Computed values

Formula & Space group & System & Functional & Remark & Result & lab value \\
\hline
O6 Pb3 Te1 & No. 12 & - & vdW-DF-cx & - & ΔEf -1.17 eV/atom & - \\
Ba2ZnS3 & Pnma & (013) surface & r2SCAN & - & ΔE_ads of undissociated H2 at the r²SCAN level -0.09 eV & - \\
Y7Pt3 intermetallic & No. 186 & - & r2SCAN & - & maximum magnetic moment on an individual atom 0.21 Bohr magnetons; saturation magnetisation μ_0M_s 0.11 T; magnitude of the spin polarization at the Fermi level 24 % & - \\
LiCu2 & Fd-3m & - & r2SCAN+rVV10 & - & ΔEf -0.01 eV/atom & - \\
arsenic(III) acetate (C6H9AsO6) & No. 161 & - & r2SCAN+rVV10 & - & computed band gap 5.13 eV & - \\
CaCu4Ag & Cmmm & (131) surface & r2SCAN & - & surface energy 1.22 J/m² & - \\
zinc-blende lead(II) telluride & No. 216 & - & HSEsol & - & computed band gap 0.81 eV & PbTe (Fm-3m): band gap = 0.31 eV (direct) \\
scandium titanium oxide Sc2TiO5 & No. 36 & (110) surface plane & r2SCAN & - & electron affinity Eea calculated with a semilocal XC functional 2.98 eV; ionization potential (semilocal DFT) 6.70 eV & - \\
Cd1 Ga1 Sb1 Se1 & No. 29 & neutral selenium vacancy & r2SCAN+rVV10 & - & M_tot(with vacancy) − M_tot(pristine) 0.00 Bohr magnetons & - \\
MgTe & F-43m & against: CdTe & G₀W₀@r2SCAN & - & bandgap calculated with G0W0 4.12 eV & band gap = 3.5 eV (quoted in the Experimental column of Table 1) \\
bismuth ruthenium oxide BiRu2O6 & No. 162 & (0001) surface plane & RPBE & on (0001), nearest to Bi and O & dissociative adsorption barrier of gas-phase H2 (RPBE) 0.80 eV; transition-state energy ETS for dissociative adsorption of H2 with the RPBE functional 0.80 eV & - \\
silver bismuth telluride AgBi3Te5 & No. 156 & neutral tellurium vacancy & r2SCAN+rVV10 & - & M_tot(with vacancy) − M_tot(pristine) 0.00 Bohr magnetons & - \\
Y2Ru2Al intermetallic & No. 71 & - & r2SCAN & - & ρ 6.74 g cm⁻³; energy above the convex hull of competing phases -10 meV atom⁻¹; E_coh 5.39 eV/atom; DOS(EF) 0.68 per eV per atom & - \\
NiGa14AlO24 & P1 & - & r2SCAN & the magnetic order is undecided & total magnetic moment per atom 0.07 Bohr magnetons per atom & - \\
LaNi3Rh2 intermetallic & No. 65 & - & RPBE & - & hydrogen adsorption energy calculated with the RPBE functional -0.62 eV & - \\
Ge1 O4 Sn1 & No. 65 & - & HSE06 & - & computed smallest direct band-gap energy Eg,dir 3.05 eV; computed band-gap energy (incl. SOC) 3.05 eV & - \\
LiLaBi intermetallic & No. 194 & - & r2SCAN+rVV10 & - & total magnetic moment per atom 0.00 Bohr magnetons per atom & - \\
Ti5Sn3 intermetallic & No. 193 & - & r2SCAN & - & B0 114 GPa & - \\
potassium silver sulfide K2Ag4S3 & No. 12 & - & r2SCAN+rVV10 & - & ΔEf -0.60 eV/atom & - \\
BiInS3 & Cmc21 & (010) surface & the study of adsorption in HSE06 (starting from r2SCAN+rVV10's structures) & - & ΔE_H* (HSE06) 1.12 eV & - \\
titanium silicide Ti2Si & No. 140 & palladium dissolved at low concentration & r2SCAN & - & enthalpy of dissolution per Pd atom -0.37 eV; palladium solution energy E_sol at saturation 0.99 eV; relaxation volume of the Pd solute 4.7 Å^3 & - \\
calcium bismuth oxide Ca3Bi2O7 & No. 36 & - & r2SCAN & - & ΔEf -2.16 eV/atom & - \\
indium gallium aluminum oxide InGa2AlO6 & No. 33 & - & HSE06 & - & computed smallest direct band-gap energy Eg,dir 4.20 eV; computed band-gap energy (incl. SOC) 4.20 eV & - \\
Co3Pd5 intermetallic & No. 65 & - & r2SCAN & - & ρ 10.72 g cm⁻³; energy above the convex hull of competing phases 46 meV atom⁻¹; E_coh 4.31 eV/atom; DOS(EF) 0.65 per eV per atom & - \\
(102)-oriented As4 Cd1 In2 Si1 surface & No. 121 & - & r2SCAN & on (102), next to As and In & r2SCAN activation energy for dissociation of adsorbed H2 0.67 eV; r2SCAN activation energy for H2 dissociation from the gas phase 0.62 eV; final-state energy for H2 dissociation onto adjacent sites (r2SCAN) -0.07 eV; ETS for H2 dissociation in r2SCAN 0.62 eV & - \\
Ag1 Cu1 Hg1 S4 Si1 & No. 82 & - & HSE06 & - & computed band gap 1.50 eV & - \\
Sc15W16MoN48 & P1 & - & HSE06 & - & computed band gap 1.10 eV & - \\
Cu3Te2Se & Imm2 & - & r2SCAN+rVV10 & - & ρ 6.37 g cm⁻³; energy above the convex hull of competing phases 31 meV atom⁻¹; E_coh 3.43 eV/atom; DOS(EF) 0.68 per eV per atom & - \\
iron gallium fluoride FeGa2F9 & No. 165 & - & HSEsol & - & maximum magnetic moment on an individual atom 4.12 Bohr magnetons; saturation magnetisation μ_0M_s 0.00 T; magnetic energy difference ΔE = E_other − EFM (lowest-energy other order) -2 meV per magnetic atom & - \\
copper indium tungsten oxide CuInW2O8 & No. 15 & - & HSE06 & - & computed band gap 1.69 eV & - \\
Mg3CdSe4 & Pm-3m & - & r2SCAN+rVV10 & - & computed band gap 0.31 eV & - \\
Mg2 N4 Si1 Sn1 & No. 121 & - & r2SCAN & - & ρ 4.33 g cm⁻³; energy above the convex hull of competing phases 74 meV atom⁻¹; E_coh 4.67 eV/atom & - \\